Formula; Space group; expt.; Theory; Volume in the random-phase approximation [Å³ per atom]
CsScTe2; R-3m; -; the RPA on the volume (on PBEsol's orbitals); 35.39
tetragonal Cs2AlHF4; P4/mmm, #123; -; the RPA on the volume (on PBEsol's orbitals); 20.70
triclinic MgSO3·5H2O; P1, #1; -; the RPA on the volume (on PBEsol's orbitals); 8.85
orthorhombic Rb2PdBr3F; Amm2, #38; -; the RPA on the volume (on PBEsol's orbitals); 30.20
tetragonal Ba2S3; I41md, #109; -; the RPA on the volume (on PBEsol's orbitals); 28.56
NaAlS2; R-3m; -; the RPA on the volume (on PBEsol's orbitals); 17.79
monoclinic Na3Zn2SbO6; C2/m, #12; -; the RPA on the volume (on PBEsol's orbitals); 11.17
trigonal CsKAg2Te2; P-3m1, #164; -; the RPA on the volume (on PBEsol's orbitals); 33.82
Na4SiO4; P-1; volume 12.71 Å³/atom (diffraction); the RPA on the volume (on PBEsol's orbitals); 12.79
Na7LiGe2O8; P1; -; the RPA on the volume (on PBEsol's orbitals); 12.96
hexagonal lithium peroxide; P63/mmc, #194; volume 8.47 Å³/atom (diffraction); the RPA on the volume (on PBEsol's orbitals); 8.12
tetragonal BeB2S4; I-4, #82; -; the RPA on the volume (on PBEsol's orbitals); 13.98
MgZrF6; P42/mcm; -; the RPA on the volume (on PBEsol's orbitals); 11.10
NaRhGeO4; P4122; -; the RPA on the volume (on PBEsol's orbitals); 11.34
monoclinic Li3RhO3; Cm, #8; -; the RPA on the volume (on PBEsol's orbitals); 8.91
orthorhombic Fr2PdBr2Cl2; Cmmm, #65; -; the RPA on the volume (on PBEsol's orbitals); 40.18